Calculated properties

a (010)-oriented Be2ZnTe3 surface (Cc, monoclinic) (thickness t = 12.2 Å) was studied in PBEsol, where its surface energy per unit area equals 0.43 J m-2.

Within LDA, the (100) surface of AgMnO2 (C2/m) (10.7 Å film) (remark: not the ground state) is found to have a magnetic moment per atom of 1.00 μB per atom.

IrPTe (P21/c, monoclinic) was studied in HSE06 (remark: doubtful: it includes the strain energy of another functional's geometry), where its ΔEf equals -0.71 eV atom⁻¹.

La5PtZn4 (P4/mmm) was studied in r²SCAN, where its electronic DOS in a window of about ±0.2 eV centered on the Fermi energy equals 0.921 states/eV per atom.

RhAsTe (P213, cubic) was studied in HSE06, where its ΔEf equals -0.72 eV atom⁻¹.

Within r²SCAN, Cs replacing Ba (Cs_Ba) (site 2 of 3) in Ba5La3S8 (R-3m, rhombohedral) (1-in-10 replacement) is found to have a substitutional energy of 1.89 eV.

A neutral interstitial H atom (H_i) in Zr2Cu2Ga3 (P21/m, monoclinic) (28 atoms per supercell) was studied in HSE06 (remark: doubtful: the average over energy may be far from the value at the Fermi level itself, and can even change the other way), where its electronic DOS in a window of about ±0.4 eV centered on the Fermi energy equals 0.213 states/eV per atom.

Within HSE06, Sr replacing Ca (Sr_Ca) in powellite (calcium molybdate) (1-in-4 replacement) is found to have a calculated widest band gap in the vicinity of the Fermi level of 4.970 eV and a calculated electronic gap between occupied and empty levels of 4.970 eV. In experiments on undoped CaMoO4 (tetragonal scheelite, I41/a), the band gap is 4.5 eV (single crystal, optical absorption).